{"formula": "hR3-CaSi2", "xc": "DFT (r2SCAN)", "cell volume per atom [Å^3/atom]": 22.4, "experimental value": "CaSi2 (P-3m1): volume = 22.25 Å³/atom (diffraction)"}